Calculated properties

BiNbO4 (Pnna)
functional: mBJ
band gap calculated with the modified Becke–Johnson potential: 3.78 eV
experiment: optical gap 3.08 eV (at an unstated temperature, by diffuse reflectance, on a polycrystal)

Mg3FeO4 (C2/m, no. 12)
functional: mBJ
band gap calculated with the modified Becke–Johnson potential: 2.47 eV

La5O2NS4 (C2/m, no. 12)
functional: mBJ
band gap calculated with the modified Becke–Johnson potential: 2.13 eV